Computed values

compound & space group & system & lab value & functional & remark & result \\
\hline
FeCo2B(010) & Pnma, No. 62 & 16.3 Å thin film & - & HSE06 hybrid DFT & - & N(E) within ~0.2 eV of E_F 0.245 states/eV per atom; degree of spin polarisation around E_F -12.55 %; maximum local spin moment 3.108 Bohr magnetons \\
Mg4PdAu2 & R-3m & - & - & HSE06 hybrid DFT & - & N(E) within ~0.2 eV of E_F 0.282 states/eV per atom \\
Cu2ZnO4 & Fd-3m, No. 227 & - & - & SevenNet-l3i5 (machine-learned potential) & - & formation energy from the elements -0.67 eV per atom \\
dipalladium silicide & P31m, No. 157 & Ge-on-Pd substitution (4-fold site), substituted fraction x = 1/18 & - & r2SCAN+SOC & - & N(E) within ~0.4 eV of E_F 0.229 states/eV per atom \\
Hf2ScPt2Ag3 & Amm2, No. 38 & - & - & r2SCAN meta-GGA & - & N(E) within ~0.4 eV of E_F 0.484 states/eV per atom; G_H 53.45 GPa; aggregate Young's modulus Y (VRH) 140.7 GPa; mixing enthalpy with respect to P-62m Sc3Pt2Ag3 and P-62m Hf3Pt2Ag3 -6.815 meV atom⁻¹; ν_H 0.316; longitudinal sound velocity v_l (polycrystalline) 4.026 km/s \\
Bi4As2S3 & P-3m1 & Te substituting for As, 1 in 8 & - & rVV10 & - & substitution energy E_sub -0.02 eV \\
LaPdGa2Si & Imm2 & (010) surface, 12.6 Å film & - & DFT (PBEsol) & - & N(E) within ~0.2 eV of E_F 0.423 states/eV per atom \\
SrLaZn2Si2 & - & (11-20) slab, film thickness ~8 Å, plane indexed on the ordered lattice, Gd replacing the outermost La atoms & - & DFT (PBEsol) & - & avg. NN distance r_NN 2.626 Å; vertical height h between the lowest and highest atoms 6.452 Å; distance from a substituted site to the nearest host atom in the film 2.965 Å \\
CuSn2S4 & Fd-3m & neutral S-on-Cu antisite, 28-atom cell & - & r2SCAN meta-GGA & - & average nearest-neighbor outward relaxation at the defect site 0.141 Å; greatest distance moved by any host atom 0.753 Å \\
Ba2ZnNAs & P2_1/m, No. 11 & - & - & DFT (PBEsol) & - & unit-cell parameter a 7.084 Å; b 4.150 Å; lattice constant c 9.043 Å; ρ 5.644 g/cm³; avg. NN distance r_NN 2.339 Å; lattice parameter β (conventional cell) 108.3 deg \\
NbFe4Rh & F-43m, No. 216 & Hf-on-Nb substitution, substituted fraction x = 1/4 & - & r2SCAN meta-GGA & - & N(E) within ~0.4 eV of E_F 0.815 states/eV per atom; degree of spin polarisation around E_F -49.66 %; cell spin magnetic moment 40.15 Bohr magnetons; maximum local spin moment 2.669 Bohr magnetons \\
ceria (CeO2) & Fm-3m & - & volume = 13.19 Å³/atom (295 K, diffraction) & DFT (PBEsol) & - & mean atomic volume 13.1 Å^3/atom \\
HfAu2Al & P63/mmc & - & - & MACE-MPA-0 (machine-learned potential) & - & formation energy from the elements -0.52 eV per atom \\
hexagonal zirconium(II) oxide & - & Sc-on-Zr substitution (6-fold site), doped with 16.7% scandium & - & r2SCAN meta-GGA & - & unit-cell parameter a 5.311 Å; lattice constant c 3.125 Å; mean distance between the dopant and its 6 nearest neighbours 2.239 Å; change in average atomic volume -1.131 % \\
Pd3In7 & Im-3m, No. 229 & Au-on-Pd substitution, substituted fraction x = 1/12 & - & PET-OMat-S (machine-learned potential) & - & substitution energy E_sub 0.54 eV \\
1T-PtSe2 & P-3m1 & - & - & r2SCAN+rVV10 & - & N(E) within ~0.4 eV of E_F 0.213 states/eV per atom \\
Sc4BiSe3 & I4/mmm, No. 139 & - & - & PET-OMat-S (machine-learned potential) & - & mean atomic volume 22.4 Å^3/atom \\
V2MoFe & Pmma, No. 51 & - & - & r2SCAN meta-GGA & doubtful & bulk modulus K 171 GPa \\
YbNi2Ge2(100) & I4/mmm, No. 139 & 8.0 Å thin film & - & HSE06 hybrid DFT & doubtful & N(E) within ~0.2 eV of E_F 0.416 states/eV per atom \\
MoSTe & - & W-on-Mo substitution (8-fold site) in a sheet, substituted fraction x = 1/12 & - & DFT (PBEsol) & - & E_vac − E_CBM 3.94 eV \\
ilmenite-type zinc metagermanate & R-3, No. 148 & - & a = 4.957, c = 13.86 Å (ilmenite type, high-pressure phase) & HSE06 hybrid DFT & - & unit-cell parameter a 4.962 Å; lattice constant c 13.90 Å \\
ScHfCu & I4mm, No. 107 & neutral Hf self-interstitial, 27-atom host supercell & - & vdW-DF3-opt2 & - & N(E) within ~0.4 eV of E_F 1.024 states/eV per atom \\
TaNbCrFe & P4mm, No. 99 & - & - & PET-OMat-S (machine-learned potential) & - & lowest zone-center optical phonon frequency (negative if imaginary) 101.9 cm^-1 \\
PbMnBr4 & P2/m, No. 10 & - & - & HISS & - & maximum local spin moment 4.717 Bohr magnetons \\
SrCo2Ga2(100) & I4/mmm, No. 139 & 6.2 Å thin film & - & DFT (PBEsol) & - & magnetization M 0.31 μ_B/atom \\
HfMo2CrN4 & Pm, No. 6 & neutral N-site vacancy (site 4 of 8), 32-atom host supercell & - & r2SCAN meta-GGA & - & N(E) within ~0.4 eV of E_F 0.317 states/eV per atom; degree of spin polarisation around E_F -1.12 %; cell spin magnetic moment 0.137 Bohr magnetons; maximum local spin moment 2.367 Bohr magnetons \\
La2CuSn6 & Amm2 & (010) surface, 4.5 Å film & - & r2SCAN meta-GGA & - & avg. NN distance r_NN 2.825 Å; geometric slab thickness excluding atomic radii 3.668 Å; shortest nearest-neighbor distance 2.562 Å \\
ZrTiGe & I4/mmm, No. 139 & W-on-Ti substitution, substituted fraction x = 1/10 & - & r2SCAN meta-GGA & - & unit-cell parameter a 3.812 Å; lattice constant c 14.90 Å; mean distance between the dopant and its 8 nearest neighbours 2.683 Å; change in average atomic volume -0.265 % \\
CdPo & F-43m & (110) surface, 14.2 Å film & - & TASK & - & IP 5.10 eV \\
TiZnGa(11-20) & P-6m2, No. 187 & 12.5 Å thin film & - & DFT (PBEsol) & - & WF 4.66 eV \\
Ti2Nb3Ru5 & - & (100) film, about 13 Å thick ({211} on the underlying cubic axes), with Co for the outermost Ru & - & HSE06 hybrid DFT & - & WF 4.03 eV \\
HfZrTi2As2(100) & I4mm, No. 107 & 5.6 Å thin film & - & PET-OMAD-S (machine-learned potential) & - & specific surface energy 1.92 J/m² \\